Calculated properties

1T-titanium(IV) selenide (space group P-3m1, #164); r2SCAN+rVV10; theoretical band gap 0.00 eV; vs experimental value: band gap 0.08 eV (1T, normal (undistorted) phase, single crystal, ARPES)
hydrogen bromide phase III, -1.2% equibiaxial strain in (001); GW (G0W0 from PBE); theoretical band gap 7.11 eV